Lattice constant c: theory against experiment

2H-CuAlO2 (P63/mmc): calculated: DFT (PBEsol) 11.29 Å; DFT-LDA 11.18 Å; DFT (PBE) 11.41 Å; HSE06 hybrid DFT 11.29 Å; r2SCAN meta-GGA 11.31 Å | experiment: 11.314 Å (delafossite, 2H)
CaAg2Ge2 (I4/mmm): calculated: r2SCAN meta-GGA 10.93 Å | experiment: 10.93 Å (ThCr2Si2 type)
åkermanite-type Sr2CoSi2O7: calculated: PBE+U 5.229 Å | experiment: 5.16 Å (295 K)
LaRu3Si2 (P6/mmm): calculated: DFT (PBEsol) 3.575 Å; DFT (PBE) 3.593 Å | experiment: 3.558 Å (powder XRD at room temperature)
Th2Zn (I4/mcm): calculated: r2SCAN meta-GGA 5.509 Å | experiment: 5.658 Å (diffraction)
Ta2N (P-3m1): calculated: DFT (PBEsol) 4.821 Å; DFT (PBE) 4.881 Å | experiment: 4.918 Å (Mo2C type, pseudohexagonal)
KNi2Se2 (I4/mmm): calculated: DFT (PBEsol) 12.8 Å; r2SCAN meta-GGA 13.02 Å | experiment: 13.414 Å (tetragonal ThCr2Si2-type, powder, diffraction)
YTlS2 (R-3m): calculated: DFT (PBE) 22.53 Å; r2SCAN meta-GGA 22.5 Å; DFT (PBEsol) 22.11 Å | experiment: 22.47 Å (alpha-NaFeO2 type)
theta-CuGa2: calculated: r2SCAN meta-GGA 5.744 Å; DFT (PBEsol) 5.725 Å; DFT (PBE) 5.87 Å; DFT-LDA 5.663 Å | experiment: 5.84 Å (tetragonal, cell with 3 atoms); 5.839 Å (θ, tetragonal)
TbMn6Sn6 (P6/mmm): calculated: DFT (PBE) 8.989 Å | experiment: 9.023 Å (diffraction); 9.023 Å (HfFe6Ge6-type hexagonal, 300 K, powder XRD); 9.022 Å (hexagonal HfFe6Ge6 type, single crystal, single-crystal X-ray diffraction)
KGdTe2 (R-3m): calculated: DFT (PBEsol) 24.27 Å | experiment: 24.433 Å (single crystal, single-crystal X-ray diffraction)
TlYbS2 (P63/mmc): calculated: HSE06 hybrid DFT 15.06 Å | experiment: 15.277 Å (hexagonal beta-RbScO2 type, single crystal, 273 K, single-crystal X-ray diffraction)